DFT results

Cu2ZnSnS4 in Pmn21, substitutional Ta impurity at the Sn site (Ta_Sn), site fraction 1/4 by DFT-LDA (remark: doubtful: it includes the strain energy of another functional's geometry) → substitutional energy -0.38 eV
ZrTe5 in Cmcm by BEEF-vdW → calculated electronic band gap 0.00 eV; vs experiment: band gap = 0.01 eV (single crystal, approximate, chemical vapour transport grown, resistivity peak at 145 K)
MoZn3 (111) surface in Pm-3m, 11.0 Å thick by HSE (remark: doubtful: it includes the strain energy of another functional's geometry) → surface energy per unit area 2.09 J m⁻²
CaAuAgIn in F-43m, neutral antisite Ag on the In sublattice (Ag_In), cell size N_atoms = 32 by HISS → D(E) averaged from about 0.4 eV below to about 0.4 eV above E_F 0.294 states/eV per atom
BaPtCu in P-6m2, Au substituting for Pt, 1 in 8 by r²SCAN+rVV10 → substitutional energy 0.06 eV
chalcopyrite CuBS2, substitutional Pt impurity at the Cu site (Pt_Cu), site fraction 1/8 by HSE → calculated max. energy gap near E_F 0.994 eV, calculated E_gap (HOMO-LUMO) 0.957 eV, total magnetic moment per cell 1 μ_B, largest atomic spin magnetic moment 0.488 μ_B; vs experiment: undoped CuBS2 (I-42d): band gap = 3.61 eV (powder, UV-Vis diffuse reflectance)
ordered In0.625Al0.375Sb in Pm, neutral Sb vacancy (V_Sb) (site 5 of 8), supercell size: 32 atoms, reference: pure elements by GGA-PBEsol → E_f 2.15 eV
HfSn3S5Se3 in Pm by r²SCAN+rVV10+SOC → electron effective mass m* 0.48 m0
NiAgCu4Al2 in R3m by r²SCAN+rVV10 (remark: doubtful: it includes the strain energy of another functional's geometry) → E_form -0.14 eV/atom
GaAl4P2As3 in R3m, substitutional Cd impurity at the Ga site (Cd_Ga), site fraction 1/4 by MVS (remark: doubtful: the moment doesn't fit the electron count, so bands are partly filled on this k-mesh) → total magnetic moment per cell 0.536 μ_B, largest atomic spin magnetic moment 0.085 μ_B
Pd2Ge in P31m, substitutional Li impurity at the Pd site (Li_Pd) (11-fold site), site fraction 1/18 by optPBE-vdW (remark: doubtful: it includes the strain energy of another functional's geometry) → substitutional energy -0.44 eV
YCo4Sn6 (100) surface in I-42m, 9.9 Å thick by HSE → magnetization M 0.46 μB per atom
Sc2RhGeSi in C2/m by GGA-PBEsol → calculated electronic band gap 0.00 eV
LaRh2P2 in I4/mmm by PET-OMAD-S (machine-learned potential) → volume 16.6 Å3/atom
YHOSe (010) surface in P21/m, 11.8 Å thick by GGA-PBEsol → calculated electronic band gap 2.39 eV
MgCd5S2Se4 in Cm by GGA-PBEsol → calculated electronic band gap 0.84 eV
Ba4As in R-3m, substitutional La impurity at the Ba site (La_Ba) (12-fold site), site fraction 1/28 by TM → D(E) averaged from about 0.4 eV below to about 0.4 eV above E_F 1.375 states/eV per atom
ordered Mg0.5Hg0.5I, (11-20)-oriented slab, ~8 Å thick, indexed on the ordered crystal's axes by rVV10 → lattice parameter a 7.079 Å, b-axis length 11.51 Å, mean distance to the closest neighbouring atom 2.919 Å, height difference Δz between the highest and lowest atoms 7.445 Å
La2Pd4AgSi3 in P-4m2, substitutional Sb impurity at the Si site (Sb_Si) (4-fold site), site fraction 1/12 by GGA-PBEsol → substitutional energy -0.53 eV
SrAg2GeS4 (110) surface in Pmn21, 10.6 Å thick by GGA-PBEsol → E_vac − E_VBM 5.02 eV
KNa2YI6 in R3, neutral H interstitial (H_i), supercell size: 30 atoms, reference: pure elements by DFT-LDA (remark: doubtful: it includes the strain energy of another functional's geometry) → E_f 1.69 eV
Y4SeS2 in R-3m by r²SCAN+D3(BJ) → E_form -1.98 eV/atom
Ga8TaTe7 in Pm, pair in the middle configuration by DFT-LDA (remark: doubtful: it includes the strain energy of another functional's geometry) → E_int of the pair (< 0 for attraction) -1.228 eV
Cu2SiS3 (100) surface in Cmc21, 10.8 Å thick by HSEsol → calculated electronic band gap 2.78 eV; vs experiment: bulk Cu2SiS3 (phase not stated): band gap = 2.56 eV
Na2CaMgBr6 in R3 by OFR2 (remark: doubtful: it includes the strain energy of another functional's geometry) → E_form -1.89 eV/atom
KZrSe2F (010) surface in P21/m, 5.7 Å thick by HSE → surface energy per unit area 0.54 J m⁻²
ordered Mg0.625Zn0.375O in Pm, neutral O vacancy (V_O) (site 6 of 8), cell size N_atoms = 32 by GGA-PBEsol → calculated max. energy gap near E_F 1.754 eV, calculated E_gap (HOMO-LUMO) 1.754 eV
YNb2B6 (10-10) surface in P6/mmm, 14.1 Å thick by GGA-PBEsol → D(E) averaged from about 0.2 eV below to about 0.2 eV above E_F 0.243 states/eV per atom
InAl2AsSb2 in Imm2 by HSE → volume 28.8 Å3/atom
In2Ga2PSb3 in P3m1, neutral antisite P on the In sublattice (P_In) (next to 4 Sb), supercell size: 32 atoms, reference: pure elements by GGA-PBEsol → E_f 1.26 eV
Zr3In2Al in P4/mmm, substitutional Zn impurity at the Al site (Zn_Al), site fraction 1/4 by PET-OMat-S (machine-learned potential) → substitutional energy 0.45 eV
ilmenite-type ZnGeO3, substitutional Cu impurity at the Zn site (Cu_Zn), site fraction 1/8 by r²SCAN → total magnetic moment per cell 0.999 μ_B, largest atomic spin magnetic moment 0.672 μ_B